Calculated properties

1. PdSeTe (P3m1), (0001) biaxial strain, ε = -1.5%: rSCAN DOS within ~0.2 eV of E<sub>F</sub> 0.447 states/eV per atom
2. O<sub>3</sub>P<sub>2</sub>Y<sub>4</sub> (P-6m2): DFT (r2SCAN) average volume per atom 18.3 Å³/atom
3. Cl<sub>2</sub>CoCrF<sub>2</sub> (Cmmm): DFT (PBE) average volume per atom 15.7 Å³/atom
4. AlN<sub>4</sub>Sc<sub>3</sub> (P4/mmm): SevenNet-0 (machine-learned potential) isotropic shear modulus μ (Hill approximation) 123.4 GPa, E<sub>VRH</sub> 311.4 GPa, second-order elastic constant C<sub>11</sub> 399.0 GPa, second-order elastic constant C<sub>12</sub> 131.9 GPa, second-order elastic constant C<sub>13</sub> 136.2 GPa, second-order elastic constant C<sub>33</sub> 353.4 GPa
5. cubic MoF6 (Im-3m): r²SCAN+rVV10 (remark: doubtful) directional harmonic mean hole mass ⟨1/m<sub>h</sub>*⟩⁻¹ 7.641 mₑ
6. Ba<sub>2</sub>BiO<sub>6</sub>Ta (Pmm2), (100) biaxial strain, ε = +3%: DFT (PBE) calculated minimum direct band gap 2.198 eV [measured: Ba2BiO6Ta (R-3): band gap 3.2 eV (film, 40 nm, optical absorption)]
7. AgK<sub>5</sub>Se<sub>3</sub> (P-62m), (0001) biaxial strain, ε = -1.5%: PET-OMat-S (machine-learned potential) average volume per atom 36.7 Å³/atom
8. Al<sub>3</sub>O<sub>6</sub>Y (C2/m), (001) biaxial strain, ε = +0.75%: DFT (PBE) distance from Y to its farthest first-shell neighbor 2.380 Å, strain component in the direction normal to (001) -0.509 %
9. Se<sub>2</sub>W, sheet: DFT-LDA calculated minimum direct band gap 1.521 eV
10. GaGe<sub>2</sub>SbTe<sub>5</sub> (P3m1), +1.5% biaxial (0001) strain at constant perpendicular cell length: rev-vdW-DF2 DOS within ~0.2 eV of E<sub>F</sub> 0.283 states/eV per atom, energy relative to the unstrained structure 3.655 meV atom⁻¹, mean in-plane stress σ<sub>∥</sub> (positive = tensile) 1.378 GPa
11. N<sub>2</sub>NbTi (P2/m), (001) biaxial strain, ε = +1.6%: DFT-LDA average volume per atom 9.9 Å³/atom
12. B2 MnZn (Pm-3m): vdW-DF-cx average volume per atom 13.1 Å³/atom [measured: volume 14.47 Å³/atom (diffraction)]
13. Cu<sub>2</sub>Ni<sub>3</sub>O<sub>8</sub>Sb (P6<sub>3</sub>mc): DFT (r2SCAN) magnetization M 0.45 Bohr magnetons per atom
14. S<sub>2</sub>SnZn (P4/nmm), at 2 GPa: r²SCAN+rVV10 average volume per atom 22.5 Å³/atom
15. AlAs<sub>8</sub>B<sub>7</sub> (Imm2): PBE+D3(BJ) (remark: doubtful: the gap is so narrow that the bands may be inverted) directional harmonic mean hole mass ⟨1/m<sub>h</sub>*⟩⁻¹ 0.368 mₑ
16. LiZn3 (P63/mmc): DFT (r2SCAN) lattice constant a 5.434 Å, length of lattice vector c 4.311 Å, ρ<sub>calc</sub> 6.117 g/cc, mean distance to the closest neighbouring atom 2.662 Å
17. Mo<sub>2</sub>S<sub>3</sub>Se, sheet, biaxial strain ε<sub>∥</sub> = -0.5%: revPBE (remark: doubtful) E<sub>vac</sub> − E<sub>VBM</sub> 5.37 eV
18. rock-salt CSi (Fm-3m): DFT (PBE) compression modulus 243 GPa [measured: CSi (β (cubic), F-43m): bulk modulus 224 GPa]
19. SSe<sub>5</sub>W<sub>3</sub>, sheet, biaxial strain ε<sub>∥</sub> = +0.5%: HSE06@PBE (remark: doubtful) E<sub>vac</sub> − E<sub>VBM</sub> 5.25 eV
20. GeO<sub>8</sub>Sn<sub>3</sub> (Pmmm), (001) biaxial strain, ε = -0.5%: PET-OMat-S (machine-learned potential) average volume per atom 11.8 Å³/atom
21. Sc<sub>2</sub>Te<sub>3</sub> (C2/c), +3% biaxial (001) strain at constant perpendicular cell length: DFT (PBEsol) energy relative to the unstrained structure 14.36 meV atom⁻¹, mean in-plane stress σ<sub>∥</sub> (positive = tensile) 3.078 GPa
22. CInMgTa (P-6m2): SevenNet-l3i5 (machine-learned potential) (remark: without LO-TO splitting) highest-frequency Γ mode without LO–TO splitting 566 cm-1
23. CrMo<sub>2</sub> (P-3m1): DFT (PBE) average volume per atom 14.8 Å³/atom
24. I<sub>4</sub>PbZn (P3m1): DFT (PBEsol) calculated minimum direct band gap 1.922 eV